Simulation summary

formula  symmetry  system  theory  remark  result  expt.
ordered Cs₀.₅K₀.₅Te₀.₅Se₀.₅  P3m1, no. 156  +1.2% uniaxial strain along [11-20]  GGA-PBEsol  -  average electron effective mass 0.28 m_0  -
cubic double perovskite Ba₂UZnO₆  -  +4.5% biaxial strain in the (001) plane, other dimensions held  r²SCAN  -  lowest zone-center optical phonon frequency (negative if imaginary) -51.36 cm-1; average ε∞ 4.378; zero-frequency electronic refractive index (directional average) 2.092  -
Tl₃WO₃F₃  R3, no. 146  -  GGA-PBEsol  -  average electron effective mass 0.76 m_0  -
W2AlInS8  C2/m  C2/m order with 100% unlike pairs  r²SCAN  -  V/N 20.3 Å³ per atom  -
SrAg4Zn  P-6m2  -  HSE06  -  arithmetic mean of the Voigt and Reuss shear moduli 25.41 GPa; E_Hill 66.63 GPa; C11 88.18 GPa; C12 36.97 GPa; C13 42.06 GPa; C33 115.8 GPa  -
Hf₄Pt₂In₅  P2/m, no. 10  -0.75% biaxial strain in the (001) plane  r²SCAN  -  maximum first-shell bond length around indium 3.375 Å; relative change in the (001) interplanar spacing 0.630 %  -
CaNiSi₂  P6₃/mmc, no. 194  -  HSE06  -  speed of sound (shear waves, polycrystal) 3.616 km s⁻¹; Debye temperature derived from elastic moduli 462.5 K  -
WRu₄NiAl₂  R-3m, no. 166  +2.4% biaxial strain in the (10-10) plane  PET-OMAD-S (machine-learned potential)  -  strain energy 18.86 meV per atom; average in-plane stress (tensile positive) 9.147 GPa  -
RuPd8  I4/mmm  -  PBEsol+DMFT  -  largest paramagnetic-state d-shell local moment at long times 1.486 μ_B; max. instantaneous d moment 2.054 μ_B  -
ordered LaIn₀.₂₅Ga₀.₇₅O₃  P-1, no. 2  -  GGA-PBEsol  -  lowest zone-center optical phonon frequency (negative if imaginary) 83.96 cm-1  -
B1 aluminum nitride  -  -1% uniaxial strain along [110]  HSE12  -  calculated bandgap 6.63 eV  AlN (phase not stated): band gap = 6.0 eV (gate dielectric)
C₁₀H₂₄P₂O₄  C2/m, no. 12  -  r²SCAN+D3(BJ)  doubtful: the cell isn't fully relaxed  V/N 9.3 Å³ per atom  -
CaZnGe  P63/mmc  -  LDA  -  V/N 20.1 Å³ per atom  -
BiSbO4  I41/amd  -  r²SCAN  -  C13 89.56 GPa; C33 251.9 GPa; C44 37.30 GPa; Poisson's ratio νH in the Hill approximation 0.361; longitudinal sound speed in the polycrystalline material 4.967 km s⁻¹; speed of sound (shear waves, polycrystal) 2.316 km s⁻¹  -
NiTi  P-3, no. 147  -1% uniaxial strain along [0001]  r²SCAN  -  unit cell dimension a 7.241 Å; c-axis length 5.275 Å; density ρ 6.649 g/cm^3; mean distance to the closest neighbouring atom 2.466 Å; minimum first-shell distance around Ti 2.389 Å; maximum first-shell bond length around titanium 3.206 Å  unstrained NiTi (phase not stated): density = 6.5 g/cm³; unstrained NiTi (P-3): a = 7.341, c = 5.27 Å (diffraction)
TiGa₇  Fm-3m, no. 225  on the lattice of TiAl7  r²SCAN  -  electronic density of states near the Fermi level (within about 0.2 eV) 0.476 states/eV per atom  -
Cd₃Zn₃TeS₃Se₂  Cm, no. 8  -  GGA-PBEsol  -  V/N 24.3 Å³ per atom  -
Zr₄ZnC₂Bi  P-6m2, no. 187  -  MACE-MPA-0 (machine-learned potential)  without LO-TO splitting  highest Γ-point phonon frequency 437 cm-1  -
C₁₆H₁₁BrO  P2₁/c, no. 14  at 1 GPa  rVV10  doubtful  average electron effective mass 6.78 m_0  -
HfPtS₄  P1, no. 1  at 3 GPa  r²SCAN+rVV10  -  hole eff. mass (directional harmonic avg.) 0.901 m_0  -
Co₄Pt₅Zn  P4/mmm, no. 123  -  rMS-RPBEl  -  electronic density of states near the Fermi level (within about 0.2 eV) 0.710 states/eV per atom; spin polarisation of the electronic states near the Fermi level -52.60 %; largest single-site spin moment (m_max) 2.052 μ_B  -
NaInS2  I-42d  -  PET-OMat-S (machine-learned potential)  -  V/N 27.6 Å³ per atom  NaInS2 (R-3m): volume = 20.76 Å³/atom (diffraction)
RbMg₄Bi₃  P4/mmm, no. 123  -  r²SCAN+D4  -  V/N 32.4 Å³ per atom  -
TiNiGe  P-62m, no. 189  at 5 GPa  r²SCAN  -  electronic density of states near the Fermi level (within about 0.2 eV) 0.584 states/eV per atom  -